Computed values

With DFT (PBE), we obtain for CuBiS2 (Pnma) a largest S–ligand distance in the first coordination shell of 2.604 Å.

With DFT (PBEsol), we obtain for Pt2Ni2GeSi3 (Pm) (under biaxial strain of -0.8% in the (010) plane) a cell volume per atom of 13.7 Å^3/atom.

Calculations on PbSiC2 (P-4m2) with DFT-LDA (remark: without LO-TO splitting) yield a maximum zone-center phonon frequency (no LO-TO splitting) of 699 1/cm.

With DFT (PBEsol), we obtain for rutile WO2 (P4_2/mnm) a cell volume per atom of 11.0 Å^3/atom. Measurements on WO2 (P21/c) find a volume of 11.09 Å³/atom (diffraction).

With DFT (PBEsol), we obtain for TaVCo4 (F-43m) a formation energy of -0.17 eV per atom.

Calculations on Ta3CN2 (Amm2) with DFT (PBEsol) yield a cell volume per atom of 11.5 Å^3/atom.

With DFT (PBE), we obtain for MgCo6Ge6 (P6/mmm) an electronic density of states near the Fermi level (within about 0.4 eV) of 0.597 states/eV per atom.

Calculations on Ge2As2Te5 (P-3m1) (+2.4% biaxial strain in the (0001) plane) with rev-vdW-DF2 yield an E_strain of 8.005 meV atom⁻¹ and an average in-plane stress (σxx + σyy)/2 (tensile > 0) of 1.829 GPa.